Calculated properties

| Crystal | Symmetry | System | Method | Remark | Result | expt. |
|---|---|---|---|---|---|---|
| ordered ZnTe0.75S0.25 | I-42m, tetragonal | - | r2SCAN+rVV10 | - | volume 26 Å³/atom | - |
| Er4Rh7In6 | Im-3m | - | PBE | 4f moments left out | net moment 0.0 μB/atom | - |
| Mo5 Ta4 | P-3m1, trigonal | - | r2SCAN | - | energy of formation -0.2 eV/atom | - |
| KNbO2 | Cm | - | r2SCAN+rVV10 | - | energy of formation -2.3 eV/atom | - |
| TlTaO3 | Ima2 | - | r2SCAN | - | net moment 0.0 μB/atom | - |
| Ag2 Mn1 Te2 | Cc, monoclinic | - | r2SCANh | - | net moment 0.0 μB/atom | - |
| Ba2NiNbO6 | R-3m | temperature: 1600 | PET-OMat | - | mean linear thermal expansion from 300 K to 1600 K in dynamics under a universal potential 21.6 10⁻⁶/K; largest less least expansion among the cell's axes, from 300 K to 1600 K, in dynamics under a universal potential 3.3 10⁻⁶/K | - |
| Hf1 Li2 N2 | P-3m1, trigonal | - | DD-r2SCANH with spin-orbit coupling | - | excess of the least direct gap over the band gap by DD-r2SCANH 0.88 eV | - |
| (C2H10N2)(Br2)Br2 | C2/c, monoclinic | - | HSE06+D3 | - | computed least direct gap 3.57 eV; density 2.74 g/cm³ | - |
| Ga1 Ge1 N1 Sr2 | P21/m, monoclinic | - | HSE06 | - | computed least direct gap 1.18 eV | - |
| Au1 Ga1 Mg1 | P4/nmm, tetragonal | - | r2SCAN | - | net moment 0.0 μB/atom | - |
| Ba4 Hf1 O12 Ti3 | R3m, rhombohedral | temperature: 300, doping: 20 | r2SCAN | - | complexity factor with 10²⁰ electrons per cm³ at 300 K 3.3; ratio of the best axis's peak power factor with electrons at 300 K to the worst axis's at that doping 1.0; complexity factor with 10²⁰ holes per cm³ at 300 K 6.1; ratio of the best axis's peak power factor with holes at 300 K to the worst axis's at that doping 1.0 | - |
| BiTeBr | P3m1 | - | r2SCAN+rVV10 | - | density 6.57 g/cm³; energy above competing phases -38 meV/atom; cohesive energy 2.73 eV/atom | density 6.65 g/cm³ |
| As1 Co1 Fe3 | R3m, rhombohedral | - | r2SCAN | - | density 8.41 g/cm³; energy above competing phases 130 meV/atom; cohesive energy 4.34 eV/atom; states at Fermi level 0.52 per eV per atom | - |
| Cu1 F9 Na7 | R3m, rhombohedral | - | r2SCAN | - | volume 12 Å³/atom | - |
| Cd1 Cs2 Ge1 Te4 | I-42m, tetragonal | - | r2SCAN | - | volume 39 Å³/atom | - |
| Br2 Cl2 O1 Te1 | P1, triclinic | - | optB86b-vdW | - | energy of formation -0.5 eV/atom | - |
| Ba1 F6 Hf1 | Cmme, orthorhombic | - | r2SCAN | - | net moment 0.0 μB/atom | - |
| Hg3Re2O8S2 | C2/c | - | the Bethe-Salpeter equation (on r2SCAN's bands) | - | binding energy of the lowest singlet exciton by the Bethe-Salpeter equation 1.456 eV; height of the first bright exciton above the lowest singlet 538 meV; separation of the lowest singlet from the first that isn't dark 0.000 meV; total oscillator strength of the first bright exciton 0.14 per nm³; best-polarised oscillator strength of the first bright exciton 0.4 per nm³; height of the lowest singlet exciton above the lowest triplet 442.2 meV | - |
| Ce1 P2 Re4 | Cmmm, orthorhombic | - | PBE | - | density 13.87 g/cm³; energy above competing phases -42 meV/atom; cohesive energy 6.70 eV/atom; states at Fermi level 0.76 per eV per atom | - |
| Al2 La1 Mg1 | Cmmm, orthorhombic | - | r2SCAN | - | computed band gap 0.0 eV | - |
| Nb1 Sn13 | P4/m, tetragonal | - | r2SCAN | the magnetic order is undecided | net moment 0.0 μB/atom | - |
| Bi2 Fe1 Ni1 O6 | P4mm, tetragonal | - | r2SCAN+U | - | volume 12 Å³/atom | - |
| Cl3 Cr1 | P63/mcm, hexagonal | - | r2SCAN+U | - | volume 26 Å³/atom | Cl3 Cr1 (P3212): volume 22.60 Å³/atom (diffraction) |
| Cs2BiCl6 | P-3m1 | - | r2SCAN | - | net moment 0.0 μB/atom | - |
| Cr1 O6 Ru1 Sr2 | Pmma, orthorhombic | - | r2SCAN linear response, Monte Carlo | - | Néel temperature by linear response 414 K | - |
| CaNi2Si2 | P4/nmm | - | r2SCAN | - | energy of formation -0.6 eV/atom | - |
| Al1 F4 H1 | P21/c, monoclinic | - | HSE06 | - | computed band gap 10.4 eV | - |
| TcO(SeO4)·H2O | C2, monoclinic | - | r2SCAN | - | net moment 0.0 μB/atom | - |
| Cr1 F6 K1 Pd1 | F-43m, cubic | - | HSE06 | - | net moment 0.6 μB/atom | - |
| CsICl2 | Pa-3 | - | HSE06 | - | computed least direct gap 3.77 eV | - |
| F4 I4 Pb1 Sr3 | P4mm, tetragonal | - | r2SCAN | - | electronic permittivity by r2SCAN 4.06 | - |